Computed values

Task: estimate the RPBE result for TiZrBa₂O₆ [P4/mmm] (P = 16 GPa).
Answer: calculated Eg^dir 2.536 eV

Q: What does LAK give for BaZrAl8 [C2/m]?
A: The average DOS within approximately ±0.2 eV of the Fermi level is 0.329 states/eV per atom.

Task: estimate the LDA result for SnGeSi2N4 [I-4].
Answer: average DOS within approximately ±0.2 eV of the Fermi level 0.137 states/eV per atom

Q: What does PBE give for AgNiAsCl [R3m] (+1.6% biaxial strain in the (0001) plane)?
A: The average DOS within approximately ±0.2 eV of the Fermi level is 0.651 states/eV per atom, the average electron speed at the Fermi level is 3.105 10⁵ m/s, the energy relative to the unstrained structure is 1.696 meV atom⁻¹ and the mean biaxial stress (tension positive) is 0.928 GPa.

Q: What does HSE06@PBE give for LiNaSiH₆ [F4̄3m] (under uniaxial strain of -0.5% in the [111] direction)?
A: The calculated band gap is 2.51 eV.

Q: What does MACE-MPA-0 (machine-learned potential) give for ScZrGa2 [Pmmm] (+2% biaxial strain in the (001) plane)?
A: The energy relative to the unstrained structure is 7.965 meV atom⁻¹ and the mean biaxial stress (tension positive) is 3.362 GPa.

Task: estimate the r2SCAN result for WTa₃Si₈ [C2].
Answer: density ρ 9.020 g/cc, mean nearest-neighbour distance 2.522 angstrom, lattice parameter a 3.408 angstrom, b 13.03 angstrom, cell length c 7.903 angstrom and angle between the a and c axes of the conventional cell 93.41 °

Q: What does MACE-MPA-0+D3(BJ) (machine-learned potential) give for Cd₂Mg₃O₅ [Immm] ((001) plane strained biaxially by +1%)?
A: The energy relative to the unstrained structure is 1.764 meV atom⁻¹ and the mean biaxial stress (tension positive) is 2.541 GPa.

Task: estimate the r2SCAN result for WCaBa₂O₆ [I4/m].
Answer: E_f -3.10 eV atom⁻¹

Task: estimate the r2SCAN result for a 2D slab of TiBr₂.
Answer: conduction band minimum below the vacuum level 4.25 eV

Task: estimate the r²SCAN+D3(BJ) result for Rh₂O₃ [R3̄c] (biaxially strained by +3% in the (0001) plane, cell otherwise fixed).
Answer: me* 2.16 m₀

Task: estimate the rev-vdW-DF2 result for Ge2Sc2Te5 [P-3m1] (P-3m1 order with 0% unlike pairs).
Answer: E_f -0.62 eV atom⁻¹

Task: estimate the SevenNet-0 (machine-learned potential) result for Ba4TlCdSn2 [R-3m].
Answer: C44 4.64 GPa

Task: estimate the LDA result for a 2D slab of ZrHfS₄ (+3.6% uniaxial strain along the shortest lattice vector).
Answer: ionization potential (IP) 6.59 eV

Q: What does optB86b-vdW give for a 2D slab of Al₂Bi₂As₃I₃ (cell parameters taken from Bi₂Al₂As₃Br₃) (remark: doubtful)?
A: The ionization potential (IP) is 5.09 eV.

Q: What does r²SCAN+rVV10 give for W₂Se₃S [Cm] ((001) plane strained biaxially by +2.4%)?
A: The energy relative to the unstrained structure is 17.32 meV atom⁻¹ and the mean biaxial stress (tension positive) is 5.606 GPa.

Q: What does PBE give for CuGd₂O₄ [I4/mmm] ((001) plane strained biaxially by +1.5%)?
A: The lattice parameter a is 3.971 angstrom, the cell length c is 11.88 angstrom, the density ρ is 7.833 g/cc, the mean nearest-neighbour distance is 2.168 angstrom, the minimum distance from Cu to its nearest neighbors is 1.985 angstrom and the maximum first-shell bond length around copper is 1.985 angstrom.
Experimentally, unstrained CuGd2O4 (I4/mmm) has a = 3.892, c = 11.878 Å (295 K, X-ray diffraction).

Q: What does PBEsol give for AsB₃O₆ [C2] (remark: doubtful)?
A: The calculated Eg^dir is 4.973 eV.

Q: What does LDA give for FeS [P4/nmm] (at 2 GPa) (remark: doubtful)?
A: The average DOS within approximately ±0.2 eV of the Fermi level is 0.534 states/eV per atom and the average electron speed at the Fermi level is 3.152 10⁵ m/s.

Q: What does r2SCAN give for Na₂K₂H₄SeS₃ [Cm]?
A: The volume is 21.1 Å³/atom.

Task: estimate the GLLB-SC result for WMo3S8 [Imm2].
Answer: hole conductivity effective mass (directional harmonic mean) 0.690 m₀

Task: estimate the rSCAN result for SnNi₃PbS₂ [R3̄m] ((0001) plane strained biaxially by +1.2%).
Answer: average DOS within approximately ±0.2 eV of the Fermi level 0.493 states/eV per atom

Task: estimate the r2SCAN result for CdHgSeTe [Pmm2] ((010) plane strained biaxially by -4.5%).
Answer: volume 30.8 Å³/atom

Q: What does PBEsol give for ZrZn2Al [P4/mmm] (on the lattice of ZrZn2Ga)?
A: The bulk elastic modulus is 116 GPa.